Calculations on Sn3Si5C6Ge2 (P3m1) (+1.6% biaxial strain in the (0001) plane) with r2SCAN+rVV10 yield a density of electronic states g(E) within roughly 0.4 eV on either side of the Fermi level of 0.101 states/eV per atom, an elastic strain energy of 7.009 meV per atom and an average in-plane stress (σxx + σyy)/2 (tensile > 0) of 4.740 GPa.
With HSE06, we obtain for Mg2Pb3Se3S2 (Imm2) a theoretical smallest valence-to-conduction band gap at the same k-point of 1.426 eV.
Calculations on Al2O3 (alumina) (Pnma) with PET-MAD-S 1.6 (machine-learned potential) (remark: doubtful: a label or description may not fit the structure that was computed) yield a volume of 11 Å³ per atom. In experiments on Al2O3 (R-3c), the volume is 8.47 Å³/atom (diffraction).
With HSE06, we obtain for Ni5GaAs (P4/mmm) a volume of 12 Å³ per atom.
With LDA, we obtain for Co4Al3Si (P4/mmm) (at 2.5 GPa) a density of electronic states g(E) within roughly 0.2 eV on either side of the Fermi level of 0.639 states/eV per atom, a degree of spin polarisation around EF of 5.87 % and a largest local spin magnetic moment μ_spin of 0.261 Bohr magnetons.
Calculations on Ta8Cr (I4/mmm) with BEEF-vdW yield a density of electronic states g(E) within roughly 0.2 eV on either side of the Fermi level of 1.236 states/eV per atom.
With HISS, we obtain for CaNiSi2 (R-3m) a density of electronic states g(E) within roughly 0.2 eV on either side of the Fermi level of 0.217 states/eV per atom, a mean magnitude of the group velocity on the Fermi surface of 8.755 10⁵ m/s, an E − E(Cmcm) of -25.30 meV per atom, a Hill-averaged Poisson ratio of 0.253, a longitudinal acoustic velocity (polycrystalline average) of 6.673 km/s and a transverse sound velocity vt of the polycrystalline aggregate of 3.837 km/s.
Calculations on SrMgCoGa2 (P4/mmm) (spins alternating (110) planes) with PBEsol yield a theoretical density of 5.102 g/cm^3 and an average nearest-neighbor distance of 2.509 Å.
Calculations on Zr4SnSe6Te4 (P3m1) with r2SCAN+rVV10 yield a theoretical density of 5.773 g/cm^3, an average nearest-neighbor distance of 2.758 Å, a unit-cell edge length a of 3.886 Å, a unit-cell parameter c of 32.29 Å and a ⟨dNN⟩ (Zr site, 6-fold coordination) of 2.779 Å.
With MACE-MPA-0 (machine-learned potential), we obtain for CrC (Fm-3m) (-3% biaxial strain in the (001) plane) a lowest optical phonon frequency at Γ (imaginary shown as negative) of -157.7 1/cm.
Calculations on MgCu2WN4 (I-42m) (-1.5% uniaxial strain along [100]) with PBEsol yield a density of electronic states g(E) within roughly 0.2 eV on either side of the Fermi level of 0.663 states/eV per atom, an elastic strain energy of 0.611 meV per atom and a stress along the uniaxial loading direction (positive for tension) of -1.144 GPa.
With PBEsol, we obtain for Ti3Si (Pm-3n) a theoretical density of 4.728 g/cm^3, an average nearest-neighbor distance of 2.543 Å, a unit-cell edge length a of 4.941 Å and a ⟨dNN⟩ (Ti site, 14-fold coordination) of 2.871 Å.
With PBEsol, we obtain for Ti3Au2In (P4/mmm) (at 16 GPa) a unit-cell edge length a of 2.823 Å, a unit-cell parameter c of 11.68 Å, a theoretical density of 11.64 g/cm^3, an average nearest-neighbor distance of 2.758 Å, a minimum first-shell coordination distance d_min of In of 2.823 Å and a maximum first-shell bond length around indium of 2.863 Å.
With GLLB-SC, we obtain for calcium ferrite-type CaAl2O4 (Pnma) an average electron effective mass of 0.92 mₑ.
Calculations on ZnCdGe2P2As2 (C2) (+4.5% shear strain between [010] and [100]) with CHGNet 0.3.0 (machine-learned potential) yield an elastic strain energy of 1.256 meV per atom and a tangential stress of 0.387 GPa.
With PBEsol, we obtain for CaIrSiSn (Cmc2_1) (at 2 GPa) a volume of 19 Å³ per atom.
Calculations on Ge6S3Se2Te (Cm) (+2.4% biaxial strain in the (001) plane, other dimensions held) with PBEsol yield an elastic strain energy of 9.718 meV per atom and an average in-plane stress (σxx + σyy)/2 (tensile > 0) of 2.999 GPa.
Calculations on LaMnNP (P4/nmm) with r²SCAN (remark: doubtful) yield a lowest optical phonon frequency at Γ (imaginary shown as negative) of 112.0 1/cm.
With HSE12s, we obtain for L12 AgCu3 (Pm-3m) a theoretical band gap Eg of 0.0 eV.
With rev-vdW-DF2, we obtain for NbSn3S2Se6 (P2/m) a ⟨dNN⟩ (Nb site, 6-fold coordination) of 2.622 Å.
Calculations on Mo2RhNi (Pmmn) (+2.25% biaxial strain in the (001) plane) with OFR2 yield a density of electronic states g(E) within roughly 0.2 eV on either side of the Fermi level of 0.705 states/eV per atom.
Calculations on RaPbCl6 (R-3) (on the lattice of RaSnCl6) with HSE06 yield an average nearest-neighbor distance of 2.627 Å and a ⟨dNN⟩ (Pb site, 6-fold coordination) of 2.523 Å.
With HSE06, we obtain for MnCoHfSi2 (I-4m2) a theoretical band gap Eg of 0.0 eV.
With r²SCAN, we obtain for Nb2Mo5 (R-3m) a theoretical density of 9.705 g/cm^3, an average nearest-neighbor distance of 2.726 Å, a unit-cell edge length a of 4.510 Å, a unit-cell parameter c of 19.40 Å and a ⟨dNN⟩ (Nb site, 14-fold coordination) of 2.954 Å.
With PBEsol, we obtain for Ta2Nb3Hg (Cmmm) a ΘD (elastic) of 283.4 K.
With LDA, we obtain for CsBrCl2 (cesium dichlorobromide) (P6_3/mmc) an average electron effective mass of 1.23 mₑ.
With PBEsol, we obtain for HfWO4 (I-4m2) an E_f of -2.6 eV/atom.
Calculations on TlAg2AuS2 (C2/c) with PBEsol yield an average electron effective mass of 0.27 mₑ.
With PET-OMat-S (machine-learned potential), we obtain for Zr3TaC2N2 (R-3m) an E_f of -1.3 eV/atom.
Calculations on Ge3PbC4 (Pm) with v2-sregTM yield a theoretical band gap Eg of 0.0 eV.
With LDA, we obtain for Mn2Ga3 (P-3m1) (-3.6% biaxial strain in the (0001) plane) a density of electronic states g(E) within roughly 0.2 eV on either side of the Fermi level of 0.542 states/eV per atom, a degree of spin polarisation around EF of 16.43 %, a largest local spin magnetic moment μ_spin of 1.309 Bohr magnetons, an elastic strain energy of 45.08 meV per atom and an average in-plane stress (σxx + σyy)/2 (tensile > 0) of -15.55 GPa.
With CHGNet 0.3.0 (machine-learned potential), we obtain for Cd3Zn3SeTe5 (P2/m) (at 1.5 GPa) (remark: doubtful: it relaxed to a cell whose proportions differ from the given one's by over 8%) a volume of 27 Å³ per atom.